Simulation summary

Crystal  Symmetry  Case  Theory  Remark  Result  experimental value
Lu2CuN3  Immm  -  SevenNet-0 (machine-learned potential)  without LO-TO splitting  ω_max(Γ) 715 cm⁻¹  -
Mo3Ru4Co  Cmm2  -  DFT-HSE06  -  Θ_D (elastic) 455.1 K  -
HfGaIr2  Fm-3m  -  DFT-HSE06  -  DOS within ~0.2 eV of E_F 0.806 states/eV per atom; average band velocity magnitude at E_F 3.474 10⁵ m/s  -
GeHfO3  Pm-3m  -  DFT-r2SCAN  -  strong-absorption onset (α = 10 μm⁻¹) 2.820 eV; reflectance (589 nm) 26.71 %; n(589 nm) 3.139; extinction coefficient at 589 nm 0.021; n(193 nm) 1.345; extinction coefficient at 193 nm 1.662  -
LuFe2CoC  P4/mmm  in the ScFe2CoC lattice  DFT-PBEsol  -  DOS within ~0.2 eV of E_F 0.885 states/eV per atom; near-E_F spin polarization 1.90 %; G_H 142.1 GPa; aggregate Young's modulus Y (VRH) 360.3 GPa; c11 528.2 GPa; c12 151.7 GPa  -
ZnSnGeO5  C2/c  -  DFT-HSE06  -  calculated E_gap 3.76 eV  -
W2Co3Cu  R-3m  in the Nb2Co3Cu lattice  DFT (LDA)  -  magnetic moment 0.00 μ_B/atom  -
MgSiO3 post-perovskite  Cmcm  at 1.5 GPa  DFT-HSE06  -  maximum first-shell O–neighbour separation r_max 1.798 Å; change in cell volume -0.656 %  -
Cd3HgZn6S10  Pm  -  PBEsol+D3  -  calculated direct gap E_g,dir 0.988 eV  -
PdNi4  C2/m  -  PBEsol+DMFT  -  highest long-lived on-site d-electron moment in the paramagnetic (PM) phase 0.432 Bohr magnetons; largest instantaneous d-shell magnetic moment 1.046 Bohr magnetons; ratio of the quasiparticle effective mass to the band mass 2.594  -
ScTiMn4  F-43m  spins parallel  DFT-r2SCAN  -  DOS within ~0.2 eV of E_F 0.564 states/eV per atom; near-E_F spin polarization 40.32 %; largest atomic spin magnetic moment 1.531 Bohr magnetons  -
CoRh  P-3m1  -  DFT (LDA)  -  magnetic moment 0.87 μ_B/atom  -
Fe5CoNi  Cm  -  WC  -  magnetic moment 2.21 μ_B/atom  -
Mg3Hg5S8  R3m  at 2 GPa  DFT-r2SCAN  -  average volume per atom 24.0 Å³ per atom  -
Ag7Cu  P4/mmm  -2% biaxial strain parallel to (110)  GFN1-xTB (tight binding)  -  strain energy E_s 4.578 meV/atom; ⟨σ_∥⟩ (tension positive) -2.042 GPa  -
Ag3AsSe3  R3c  +0.75% biaxial strain parallel to (0001)  DFT-PBEsol  -  average volume per atom 22.3 Å³ per atom  unstrained Ag3AsSe3 (R3c): volume 23.06 Å³/atom (diffraction)
Y2Zr2Se3S3  Pm  -  DFT-PBEsol  without LO-TO splitting  ω_max(Γ) 328 cm⁻¹  -
YRu2Cd3  P6/mmm  at p = 20 GPa  SG4  -  DOS within ~0.2 eV of E_F 0.834 states/eV per atom  -
CoNb6  I4/mmm  -  WC  -  calculated E_gap 0.00 eV  -
C2H10N2O5  P2_12_12  at p = 4 GPa  r2SCAN+D3(BJ)  without LO-TO splitting  ω_max(Γ) 3320 cm⁻¹  -
ordered Mg0.5Zn0.5Pd  Pm-3m  -  DFT-HSE06  doubtful: it includes the strain energy of another functional's geometry  energy relative to the Fm-3m ordering 6.825 meV/atom  -
Li2UO3  C2/m  -  DFT-PBEsol  -  magnetic moment 0.33 μ_B/atom  -
Hf2GeSiO8  P-4m2  +1% biaxial strain parallel to (001)  GW (G₀W₀@PBEsol)  -  calculated direct gap E_g,dir 5.346 eV  -
Mn2Ir3Ge  P-3m1  at p = 6 GPa  DFT-r2SCAN  -  lattice parameter along the a axis 4.254 Å; unit-cell parameter c 5.227 Å; density ρ 15.39 g cm⁻³; mean NN distance 2.597 Å; average nearest-neighbor distance at the 8-coordinate Ir site 2.608 Å  -
ScSF  Pmmn  -  HSE06+D3  -  calculated direct gap E_g,dir 3.402 eV  -
Pb3MoO6  C2/m  -  MS2  -  strong-absorption onset (α = 10 μm⁻¹) 1.979 eV; reflectance (589 nm) 34.72 %; n(589 nm) 3.743; extinction coefficient at 589 nm 0.663; n(193 nm) 2.001; extinction coefficient at 193 nm 1.390  -
MgBi2O4  C2/m  at 1.5 GPa  GAM  -  directionally averaged hole effective mass (harmonic mean) 0.983 m₀  -
InGa3NSb3  P3m1  -  DFT-PBEsol  -  average volume per atom 25.5 Å³ per atom  -
Zr4RuGa  P4/mcc  -  PET-OMat-S (machine-learned potential)  without LO-TO splitting  ω_max(Γ) 225 cm⁻¹  -
LaCoGa5  P4/mmm  -  optB88-vdW  -  DOS within ~0.2 eV of E_F 0.364 states/eV per atom  -
Pb2SnZnS4  Pm  -  r2SCANh  -  calculated E_gap 2.04 eV  -
K2UO4  I4/mmm  -  DFT-r2SCAN  -  low-frequency dielectric constant 11.9  -